DFT results

spin-polarised G₀W₀@HSE06 (with PBEsol+U's spin-orbit coupling added) gives monoclinic VAl₂O₅ (space group C2/c) (start: HSE06) a fundamental gap from one-shot GW on top of HSE06 including spin–orbit effects of 3.77 eV, a conduction band edge spin splitting (HSE06+G0W0 with SOC) of 0.00 eV and a HSE06+G0W0+SOC energy of the lowest empty d level relative to the conduction band minimum of 0.00 eV.
DFT-r2SCAN predicts that monoclinic AgSbO₃ (space group C2/m) has a net magnetization of 0.00 μ_B/atom.
r²SCAN, under hydrostatic pressure predicts that orthorhombic TlO₂H (space group Pmn2₁) has a hydrostatic bulk modulus of 103 GPa.
DFT-r2SCAN predicts that orthorhombic BeZr (space group Cmcm) (remark: the magnetic order is undecided) has a net magnetization of 0.29 μ_B/atom.
DFT-r2SCAN gives tetragonal Pd₇Co (space group I4/mmm) a ρ_calc of 11.43 g/cm³, an energy above the convex hull of competing phases of 11 meV/atom, a cohesive energy per atom of 4.19 eV per atom and a DOS(EF) of 1.01 per eV per atom.
DFT-r2SCAN predicts that hexagonal ZnMgSi (space group P6₃/mmc) has a net magnetization of 0.00 μ_B/atom.
DFT-r2SCAN predicts that trigonal AlFe₈Nb₃ (space group P3m1) has a ΔEf of -0.10 eV per atom.
TASK gives perovskite SnBaO₃ a computed Eg^dir − Eg (TASK) of 0.51 eV.
PBEsol+DMFT at 600 K with no U on the anions, paramagnetic gives monoclinic Ni₅O₆ (space group C2/m) (double counting: following, bands: pbesol, kelvin: 600) a DMFT-calculated electronic gap of the paramagnet of 0.0 eV, a largest long-lived local moment along one axis in paramagnetic DMFT of 1.66 μB and a highest DMFT-calculated instantaneous local moment along the quantization axis of 1.789 μB.
DFT-HSE06 gives CsNa2F3 (space group Immm) a computed band gap of 7.78 eV.
r²SCAN+rVV10 predicts that monoclinic PmTl₃S₃ (space group P2₁/m) has a volume per atom of 29.6 Å3/atom.
r²SCAN+U gives MoO2 (space group Pnma) a volume per atom of 11.9 Å3/atom. In the lab, MoO2 (P21/c) shows a volume of 10.83 Å³/atom (diffraction).
DFT-r2SCAN predicts that G-phase Co₁₆Ta₆Si₇ (remark: the magnetic order is undecided) has a maximum atomic magnetic moment μ_max of 1.11 μB, a magnetization of 0.00 T, an absolute spin polarisation at the Fermi level of 0.00 % and an energy advantage of parallel spin alignment over the best alternative arrangement of -9 meV per magnetic atom.
the RPA on formation and cohesion (on r²SCAN's orbitals) predicts that tetragonal PdSrGe₃ (space group I4mm) has a RPA cohesive energy of 3.85 eV per atom and a ΔEf^RPA of -0.511 eV per atom.
DFT-r2SCAN predicts that tetragonal PdNiGe (space group P4/nmm) has a volume per atom of 13.5 Å3/atom.
r²SCAN+rVV10 predicts that tetragonal Co₂K₆O₅ (space group P4₂/mnm) has a volume per atom of 19.1 Å3/atom. In the lab, it shows a volume of 19.91 Å³/atom (293 K, diffraction).